ottemannite ditin trisulfide / rVV10 / atomic volume 24.5 Å³ per atom [lab value: volume = 23.34 Å³/atom (diffraction)]